DFT results

When CdBaO2 (Pnma) is measured, the volume is 16.86 Å³/atom (diffraction). Within SevenNet-0 (machine-learned potential), CdBaO$_2$ (No. 152) is found to have a volume of 20.6 Å³/atom. CaZrN2 (I41/amd) was studied in DFT-HSE06, where its energy of formation equals -1.51 eV/atom. AlIn$_2$Se$_4$ (No. 82) (+1.5% biaxial strain in the (001) plane, other dimensions held) was studied in DFT-r2SCAN, where its density of states within about 0.2 eV of the Fermi level equals 0.335 states/eV per atom, its energy relative to the unstrained cell equals 2.475 meV/atom and its mean in-plane stress, positive in tension equals 0.879 GPa. Within DFT-r2SCAN, PtPd$_2$Yb (No. 123) (+1.6% biaxial strain in the (001) plane) (remark: doubtful: the average over energy may be far from the value at the Fermi level itself, and can even change the other way) is found to have a density of states within about 0.2 eV of the Fermi level of 4.578 states/eV per atom. Within r2SCAN+rVV10, AlIn$_3$N$_3$Sb (No. 156) is found to have a calculated band gap of 0.00 eV. Experimentally, CBrF3 (P21/c) has a volume of 17.63 Å³/atom (2 K, diffraction). CBrF3 (Cmc21) was studied in BEEF-vdW, where its volume equals 18.9 Å³/atom. Within DFT-r2SCAN, MgGeS3 (C2/c) is found to have a mean electron mass of 0.39 m_e. SnPb$_3$Se$_4$ (No. 139) was studied in TM, where its volume equals 28.3 Å³/atom. Within DFT-r2SCAN, SrAg4Zn (P-6m2) (+1% biaxial strain in the (0001) plane) (remark: doubtful) is found to have a density of states within about 0.2 eV of the Fermi level of 0.419 states/eV per atom. Within DFT-r2SCAN, Hf$_3$Si$_5$Ge (No. 5) (on the lattice of Ti3Si5Ge) is found to have a bulk modulus of 235 GPa. Within DFT-r2SCAN, CoAg3Au3In5 (P3m1) (remark: doubtful: the run may have ended in a false, metastable or unconverged electronic or spin state) is found to have a density of 9.889 g/cm³, a mean distance to the nearest neighbour of 2.821 Å, a lattice constant a of 5.697 Å, a lattice constant c of 9.245 Å and a mean distance from the Co site to its 15 nearest neighbours of 3.213 Å. Within DFT-PBEsol, Au1 Br2 Cs1 (No. 129) (remark: doubtful) is found to have a volume of 33.7 Å³/atom.